Calculated properties

PET-OMAD-S (machine-learned potential) predicts that Fe3GaN (Pm-3m) has a volume of 9.9 Å³/atom.
GGA-PBEsol predicts that CsH2I (Pmmn, No. 59) has a volume of 29.7 Å³/atom.
GGA-PBEsol predicts that Ag2ZnSiS2Se2 (Fmm2, No. 42) has a volume of 21.8 Å³/atom.
r2SCAN meta-GGA gives MoNbAl6 (Cmmm) a volume of 15.3 Å³/atom.
MACE-MPA-0 (machine-learned potential) gives CsRb3Pb4I12 (Pm, No. 6) a volume of 47.0 Å³/atom.
HSE06 hybrid DFT gives HfZrMo2Si2 (Cm, No. 8) a volume of 16.4 Å³/atom.
HSE06 hybrid DFT gives Ga3AlPBi3 (Amm2, No. 38) a volume of 28.9 Å³/atom.
r2SCAN meta-GGA gives Co2SnGe2 (P-3m1, No. 164) a volume of 15.2 Å³/atom.
MS0 gives W3Ru (Pm-3m) a volume of 15.2 Å³/atom.
rVV10 gives ZrVB4 (P6/mmm, No. 191) a volume of 9.1 Å³/atom.
r2SCAN meta-GGA predicts that scheelite-type calcium wolframate has a volume of 13.0 Å³/atom. In the lab, it shows a volume of 13.03 Å³/atom (diffraction).
GGA-PBEsol predicts that K2LiOCl (P4/mmm) has a volume of 20.9 Å³/atom.
r2SCAN meta-GGA predicts that Be2SnSiAs4 (I-4, No. 82) ((110) in-plane biaxial strain of +0.8%) has a volume of 20.8 Å³/atom.
rVV10 predicts that Pt2S3Te (P3m1, No. 156) ((0001) in-plane biaxial strain of +3%) has a volume of 20.9 Å³/atom.
r2SCAN meta-GGA predicts that NaLuPo2 (R-3m, No. 166) has a volume of 33.1 Å³/atom.
HSE06 hybrid DFT predicts that CuBr3 (R-3m, No. 166) has a volume of 27.4 Å³/atom.